Calculated properties

Task: estimate the PBE0 result for gamma-Ag$_2$WO$_4$ (#227) (geometry optimized with r2SCAN).
Answer: computed min. direct gap 4.04 eV
In experiments on it, the band gap is 3.21 eV (powder, diffuse reflectance).

Task: estimate the vdW-DF-cx result for cubic ZnTe.
Answer: elastic stiffness coefficient c$_{33}$ 67.8 GPa, elastic stiffness coefficient c$_{44}$ 30.9 GPa and elastic stiffness coefficient c$_{66}$ 30.9 GPa
In the lab, ZnTe (F-43m) shows a C44 of 31.2 GPa (cubic).

Task: estimate the vdW-DF3-opt2 result for α-SnSe.
Answer: compression modulus 32 GPa
Measurements on it find a bulk modulus of 39.8 GPa (GeS-type orthorhombic (Phase I), powder, 300 K, EOS fit to synchrotron XRD P-V data).

Q: What does LAK give for UB2 (P6/mmm)?
A: The spin magnetic moment μ$_S$ on the uranium atom is 1.27 Bohr magnetons.

Task: estimate the SCAN result for chalcopyrite CuInS$_2$ (#122).
Answer: a-axis length 5.511 Å and unit cell dimension c 11.095 Å
In the lab, it shows a = 5.52, c = 11.06 Å (chalcopyrite).

Q: What does B3LYP give for Gd$_4$GaSbS$_9$ (#41)?
A: The volume is 24.0 Å³/atom.
As measured, Gd4GaSbS9 (Aea2) has a volume of 22.16 Å³/atom (293 K, diffraction).

Q: What does revPBE+D3 give for Ca3Ga3TaSi2O14 (P321) (remark: of the electrons alone, at long wavelengths)?
A: The index of refraction (n) is 1.87 and the linear birefringence is 0.0822.

Q: What does HSE06+D3 give for TmZn (Pm-3m)?
A: The elastic stiffness coefficient c$_{33}$ is 112 GPa, the elastic stiffness coefficient c$_{44}$ is 66.4 GPa and the elastic stiffness coefficient c$_{66}$ is 66.4 GPa.
Experimentally, TmZn (Pm-3m) has a C44 of 52.2 GPa (300 K).

Task: estimate the optB88-vdW result for Yb2CdS4 (Fd-3m).
Answer: a-axis length 11.173 Å
When it is measured, a = 11.068 Å (spinel).

Task: estimate the vdW-DF-cx result for cubic SiP$_2$O$_7$ (#205).
Answer: a-axis length 7.685 Å
As measured, SiP2O7 (Pa-3) has a = 7.46 Å (cubic high-temperature form, X-ray powder diffraction).

Task: estimate the BEEF-vdW result for NaOsO3 (Pnma).
Answer: volume 11.2 Å³/atom

Task: estimate the r2SCAN+D4 result for Sc$_5$Ga$_3$ (#193).
Answer: volume 20.8 Å³/atom